compound, symmetry, theory, least direct gap by evGW0 [eV], experimental value
scheelite-type BaMoO4, I41/a, evGW0 from r2SCAN, 6.96, "optical gap = 4.47 eV (scheelite, powder, ball-milled 30 min at 850 rpm, crystallite size 27 nm, UV-Vis absorption)"
monoclinic PbReO4F, P21, evGW0 from PBE, 6.05, -
CaSO4·2H2O, C2/c, evGW0 from r2SCAN, 10.07, -
monoclinic NaH2P3O6F6, C2/c, evGW0 from r2SCAN, 10.89, -
CsCl-type rubidium chloride, -, evGW0 from r2SCAN, 8.75, RbCl (Fm-3m): band gap = 8.3 eV
rock salt sodium chloride, -, evGW0 from r2SCAN, 8.99, band gap = 9.1 eV
orthorhombic calcium silicon nitride, Pna21, evGW0 from r2SCAN, 5.72, "CaSiN2 (Pbca): optical gap = 4.5 eV (at an unstated temperature, by diffuse reflectance)"
orthorhombic Li2Pt3S4, Immm, evGW0 from r2SCAN, 1.94, -
RbSnF3, P21/m, evGW0 from PBE, 6.45, -
tetragonal zinc sulfate, I-4, evGW0 from r2SCAN, 9.51, -
scheelite-type silver perrhenate, -, evGW0 from r2SCAN, 4.77, -
rhombohedral K4SeS2, R-3m, evGW0 from r2SCAN, 3.82, -
monoclinic magnesium pyrosulfate, P21, evGW0 from r2SCAN, 10.55, -
ZnAl2O4 spinel, Fd-3m, evGW0 from r2SCAN, 7.61, -
beta-lithium gallate, -, evGW0 from PBE, 6.21, "band gap = 5.6 eV (powder, optical band gap)"
cubic TlTaKrCl6, F-43m, evGW0 from PBE, 5.26, -